- BaNi2P2 (I4/mmm, No. 139), (001)-plane biaxial strain: +3.6%, cell clamped out of plane: HSE12 (remark: doubtful: it relaxed to a cell whose proportions differ from the given one's by over 8%) lowest Γ-point phonon frequency excluding acoustic modes (imaginary reported as negative) -70.13 cm-1
- BaAuSn (P6_3/mmc, No. 194): PET-MAD-S 1.6 (machine-learned potential) elastic constant C44 23.53 GPa, Hill-averaged Poisson ratio 0.276, longitudinal wave velocity of the polycrystalline aggregate 3.050 km/s, polycrystalline shear wave velocity 1.696 km/s, ΘD (elastic) 177.8 K
- ScPtNiGa (P-6m2, No. 187): PBEsol bulk modulus B 149 GPa
- β-Ca3N2: r2SCAN volume per atom 18.1 A^3/atom
- Fr2NbSeI4Cl (I4mm, No. 107): PBEsol (remark: doubtful) harmonic mean of the directional hole effective masses 0.714 m0
- Hf4GaPC2 (P-6m2, No. 187): TM heat of formation -1.03 eV/atom
- ordered LaBr2I0.5Cl0.5 (Amm2, No. 38), external pressure of 1 GPa: PBEsol volume per atom 29.7 A^3/atom
- VNi2Zn (P4/mmm), on the lattice of VRu2Zn: vdW-DF-cx total magnetic moment per atom 0.39 μB per atom
- MoPt4 (I4/m): LAK volume per atom 15.8 A^3/atom
- Pt5ZnSe (P4/mmm, No. 123): HSEsol average DOS within approximately ±0.2 eV of the Fermi level 0.136 states/eV per atom
- ordered Mg0.5Hg0.5S (Pmc2_1, No. 26): SOGGA11 heat of formation -0.72 eV/atom
- Y2La2O (P4/mmm, No. 123): BEEF-vdW heat of formation -1.10 eV/atom
- CoBiTe (Pmn2_1, No. 31): BEEF-vdW heat of formation -0.05 eV/atom
- zinc-blende BeS (F-43m), -0.5% biaxial strain in the (111) plane: WC E(ε) − E(0) 0.662 meV/atom, direction-averaged in-plane stress σip (positive for tension) -1.180 GPa
- EuAgSn3 (I4mm, No. 107): PET-OMat-S (machine-learned potential) elastic constant C11 44.70 GPa, elastic constant C12 55.89 GPa, elastic constant C13 37.13 GPa, elastic constant C33 65.14 GPa, elastic constant C44 -0.38 GPa
- ReNi2 (Cmcm, No. 63): r2SCAN volume per atom 11.8 A^3/atom
- Sc2ZrAgCu2Al3 (Amm2, No. 38): PBEsol ΘD (elastic) 391.4 K
- NbWGeC3 (P3m1): PBEsol+DMFT max. long-lived d moment (PM state) 0.089 Bohr magnetons, maximum instantaneous local moment of a d shell 1.621 Bohr magnetons, effective mass enhancement 1.031
- ordered MnS0.75Se0.25 (Cm, No. 8), constrained to the Cd4S3Se lattice: HSE06 largest atomic spin magnetic moment 4.648 Bohr magnetons
- CoAg7 (Fmmm, No. 69): PBEsol average DOS within approximately ±0.4 eV of the Fermi level 0.611 states/eV per atom, Hill-averaged shear modulus GH 39.32 GPa, E_VRH 106.8 GPa, largest atomic spin magnetic moment 1.760 Bohr magnetons, Hill-averaged Poisson ratio 0.358, longitudinal wave velocity of the polycrystalline aggregate 4.096 km/s
- FeMn3B2 (Fmm2): HSE06 (remark: without LO-TO splitting) top zone-centre optical mode 649 cm-1
- Si2S3O (C2): DD-r2SCANH theoretical bandgap 5.42 eV
- CrFe2Pd2 (I4/mmm, No. 139): PET-OMat-S (machine-learned potential) heat of formation 0.04 eV/atom
- Sn3TeSe8 (R-3m, No. 166): rVV10 lowest Γ-point phonon frequency excluding acoustic modes (imaginary reported as negative) 45.99 cm-1
- CuAgHgSnS4 (I-4): vdW-DF3-opt1 mixing enthalpy with respect to I-42m Cu2HgSnS4 and I-42m Ag2HgSnS4 -3.794 meV/atom
- V3GaO8 (Cm), -2.4% uniaxial strain along [010]: r2SCAN largest atomic spin magnetic moment 0.753 Bohr magnetons, E(ε) − E(0) 4.861 meV/atom, stress along the uniaxial loading direction (positive for tension) -5.826 GPa
- GeS2 (Pnnm, No. 58): r2SCAN volume per atom 22.2 A^3/atom; vs observed: GeS2 (I-42d): volume 22.88 Å³/atom (diffraction)
- ordered Cd0.6Mg0.4Se0.2Te0.8 (I-4m2, No. 119), external pressure of 4 GPa: PBEsol volume per atom 29.7 A^3/atom
- MgHfN2 (R-3m, No. 166), under uniaxial strain of -1.5% in the [0001] direction, other dimensions fixed: HSE06 theoretical bandgap 1.84 eV
- LuAl3O6 (R3, No. 146): mBEEF heat of formation -3.37 eV/atom
- LaTiIr2Ga (I-4m2, No. 119): HISS average DOS within approximately ±0.2 eV of the Fermi level 0.461 states/eV per atom
- chalcopyrite CdGeP2, -1% biaxial strain parallel to (110): PBEsol lowest Γ-point phonon frequency excluding acoustic modes (imaginary reported as negative) 58.46 cm-1